According to rMS-RPBEl, beta-HgS [F-43m] has a cell volume per atom of 26.8 Å³/atom. Experiment gives it a volume of 25.05 Å³/atom (diffraction). At the DFT-PBEsol level, AuPt<sub>2</sub>Mg<sub>3</sub> [P4/mmm] ((110) plane strained biaxially by +1.5%) shows a cell volume per atom of 16.2 Å³/atom. According to DFT-HSE06, cubic MgRbCl<sub>3</sub> ((110) plane strained biaxially by -0.5%) has a cell volume per atom of 25.2 Å³/atom. As measured, unstrained MgRbCl3 (P63/mmc) has a volume of 25.54 Å³/atom (diffraction). At the r2SCAN-L level, Ti<sub>3</sub>HfCN<sub>3</sub> [Pm-3m] shows a cell volume per atom of 10.3 Å³/atom. According to SCAN, B<sub>3</sub>N<sub>2</sub>As [I-4m2] has a cell volume per atom of 8.2 Å³/atom. According to DFT-HSE06, SnCuHf [P6<sub>3</sub>mc] (ε_[1-100] = +1%, uniaxial) has a cell volume per atom of 18.5 Å³/atom. At the DFT-PBEsol level, PdPtAl<sub>2</sub> [P4/mmm] shows a cell volume per atom of 14.2 Å³/atom. According to DFT-PBEsol, Al<sub>2</sub>Ga<sub>2</sub>As<sub>2</sub>PSb [P2] has a cell volume per atom of 23.5 Å³/atom. At the PET-OMAD-S (machine-learned potential) level, SnIn<sub>2</sub>Te<sub>2</sub>S<sub>3</sub> [P1] shows a cell volume per atom of 34.0 Å³/atom. At the DFT-PBEsol level, Cu<sub>2</sub>AgAu<sub>3</sub> [P4/mmm] shows a cell volume per atom of 15.1 Å³/atom. According to DFT-r2SCAN, Ni<sub>4</sub>Fe [Immm] ((100) plane strained biaxially by -1.5%) has a cell volume per atom of 10.6 Å³/atom. According to GFN1-xTB (tight binding), Al<sub>3</sub>P<sub>2</sub>As [I-4m2] (at 1 GPa) has a cell volume per atom of 21.2 Å³/atom. According to DFT-r2SCAN, WPd2 [Immm] has a cell volume per atom of 14.8 Å³/atom. At the r2SCAN+D3(BJ) level, Ca2Rh3Cd [R-3m] shows a cell volume per atom of 18.6 Å³/atom. At the GFN1-xTB (tight binding) level, ordered AlP<sub>0.75</sub>As<sub>0.25</sub> [R-3m] shows a cell volume per atom of 17.1 Å³/atom. At the BEEF-vdW level, α-GeSe [Pnma] shows a cell volume per atom of 26.2 Å³/atom. Measurements on GeSe (Pnma) find a volume of 22.57 Å³/atom (diffraction). At the DFT-r2SCAN level, ZrNbCN [Pmma] shows a cell volume per atom of 11.7 Å³/atom. According to DFT (LDA), SrPt3In2 [P6/mmm] has a cell volume per atom of 20.0 Å³/atom. At the DFT-r2SCAN level, CaTi2N3 [Immm] shows a cell volume per atom of 11.9 Å³/atom. At the vdW-DF-C09 level, GaPt<sub>2</sub>Sc<sub>3</sub> [P4/mmm] shows a cell volume per atom of 17.5 Å³/atom. According to DFT-r2SCAN, Nb<sub>3</sub>NaO<sub>8</sub> [C2/c] has a cell volume per atom of 12.2 Å³/atom. When Nb3NaO8 (Pmmn) is measured, the volume is 14.05 Å³/atom (diffraction). At the DFT-r2SCAN level, ordered ZnSe<sub>0.5</sub>S<sub>0.5</sub> [P-4m2] (superlattice with a 3 + 3 repeat) shows a cell volume per atom of 21.1 Å³/atom. According to PET-OMat-S (machine-learned potential), Mo<sub>3</sub>NbTi<sub>2</sub> [Pm] has a cell volume per atom of 16.3 Å³/atom. At the r2SCAN+rVV10 level, TiMo<sub>2</sub>S<sub>5</sub>Se [Cm] shows a cell volume per atom of 19.0 Å³/atom. At the DFT-PBEsol level, TlTeO<sub>3</sub>F [P2<sub>1</sub>/m] shows a cell volume per atom of 16.9 Å³/atom. According to r2SCAN+D3(BJ)-ATM, Y<sub>2</sub>LaO<sub>4</sub>I [P4/mmm] has a cell volume per atom of 18.9 Å³/atom. At the MACE-MPA-0 (machine-learned potential) level, Tl<sub>2</sub>CaSiSe<sub>4</sub> [I-42m] shows a cell volume per atom of 29.5 Å³/atom. At the DFT-HSE06 level, LuAsO<sub>4</sub> [P4/nbm] shows a cell volume per atom of 11.2 Å³/atom. When LuAsO4 (I41/amd) is measured, the volume is 12.53 Å³/atom (diffraction). At the PET-OMAD-S (machine-learned potential) level, In<sub>2</sub>CdSiO<sub>6</sub> [R3] shows a cell volume per atom of 11.5 Å³/atom. According to DFT-r2SCAN, Sn<sub>2</sub>La [I4<sub>1</sub>/amd] has a cell volume per atom of 31.0 Å³/atom. According to DFT-r2SCAN, PbSnSSe [P21/m] has a cell volume per atom of 27.5 Å³/atom. At the DFT-PBEsol level, Sc2HfIn3 [P4/mmm] shows a cell volume per atom of 21.2 Å³/atom.